We ran GGA-PBEsol on zinc blende GeC (space group F-43m, no. 216) and found that its mass per unit volume is 5.915 g cm⁻³, its average nearest-neighbor distance is 1.976 Å, its average distance from Ge to its 4 nearest neighbors is 1.976 Å and its average distance from C to its 4 nearest neighbors is 1.976 Å.
We ran GGA-PBEsol on Ga<sub>2</sub>AlAs<sub>3</sub> (space group I-4m2, no. 119) (+0.75% [100] uniaxial strain) and found that its lowest zone-centre optic mode frequency (negative when imaginary) is 70.79 cm⁻¹, its direction-averaged lattice contribution to the thermal conductivity at room temperature is 28.68 W/m·K, its in-plane (⊥ c) lattice thermal conductivity at room temperature is 32.22 W/m·K and its mean phonon thermal conductivity κ<sub>ph</sub> at room temperature, excluding phonon-isotope scattering is 29.06 W/m·K.
When Sc<sub>2</sub>InAlN<sub>4</sub> (space group R3m, no. 160) is calculated with PET-MAD-S 1.6 (machine-learned potential), the ΔH<sub>f</sub> is -1.40 eV atom⁻¹.
When body-centered cubic Sr is calculated with PBE+D3, the DOS within ~0.4 eV of E<sub>F</sub> is 1.248 states/eV per atom.
We ran PBEsol on HSE06 bands + spin-orbit coupling on H<sub>2</sub>CdO<sub>2</sub> (space group P-3m1, no. 164) ((0001) plane strained biaxially by -0.8%) and found that its electron mobility (directional average, 300 K) is 108.0 cm2/V·s, its average electron mobility in the strained plane at room temperature is 120.2 cm2/V·s and its electron mobility perpendicular to the strained plane at room temperature is 83.67 cm2/V·s.
We ran LDA on AuCu3-type YIn<sub>3</sub> ((001) plane strained biaxially by +1%) and found that its DOS within ~0.2 eV of E<sub>F</sub> is 0.439 states/eV per atom, its mean Fermi velocity ⟨v<sub>F</sub>⟩ is 7.407 10⁵ m/s, its elastic strain energy is 1.969 meV/atom and its mean biaxial stress (tension positive) is 1.221 GPa.
We ran r²SCAN on PtS (space group P42/mmc) (at 4 GPa) and found that its atomic volume is 18.2 Å^3/atom. Experiment gives PtS (P42/mmc) at ambient pressure a volume of 18.36 Å³/atom (diffraction).
We ran GGA-PBE on RuO2 (space group P42/mnm) (+1.5% uniaxial strain along [110]) and found that its atomic volume is 10.8 Å^3/atom. As measured, unstrained RuO2 (P42/mnm) has a volume of 10.45 Å³/atom (diffraction).
When rock salt LaS is calculated with GGA-PBE, the DOS within ~0.2 eV of E<sub>F</sub> is 0.553 states/eV per atom, the mean Fermi velocity ⟨v<sub>F</sub>⟩ is 7.132 10⁵ m/s, the isotropically averaged Drude plasma energy is 5.844 eV, the mean ρ<sub>0</sub> × λ over crystal directions is 10.97 10⁻¹⁶ Ω m², the polycrystalline shear modulus in the Voigt-Reuss-Hill approximation is 37.07 GPa and the VRH Young's modulus is 96.77 GPa.
We ran GGA-PBEsol on half-Heusler TiPtGe (space group F-43m, no. 216) and found that its hole eff. mass (directional harmonic avg.) is 0.646 m_e.
When zinc-blende GaAs (space group F-43m) (-1.5% uniaxial strain along [110]) is calculated with PBE0@PBE, the calculated band gap is 1.90 eV. Experimentally, unstrained GaAs (zincblende, F-43m) has a band gap of 1.42 eV (298 K).
When CuMgPdSn (space group F-43m, no. 216) is calculated with LDA, the C44 is 66.29 GPa and the isotropic Poisson ratio (VRH) is 0.380.
When KAg3Cl4 (space group Pm-3m) is calculated with GGA-PBEsol, the hole eff. mass (directional harmonic avg.) is 0.765 m_e, the polycrystalline shear modulus in the Voigt-Reuss-Hill approximation is 10.64 GPa, the VRH Young's modulus is 29.47 GPa, the highest Γ-point phonon frequency of the simulation cell is 292.6 cm⁻¹, the isotropic Poisson ratio (VRH) is 0.385 and the polycrystalline longitudinal elastic wave velocity v<sub>l</sub> is 3.468 km/s.
We ran GGA-PBEsol on damiaoite (PtIn<sub>2</sub>) and found that its bulk modulus K is 108 GPa.
We ran GGA-PBEsol on NaBiSe<sub>2</sub> (space group R-3m, no. 166) and found that its average electron effective mass is 0.16 m_e.
When villiaumite (NaF) (-1% [110] uniaxial strain) is calculated with PBE0@PBE, the calculated minimum direct band gap is 9.279 eV. As measured, unstrained NaF (Fm-3m) has a band gap of 11.5 eV (approximate).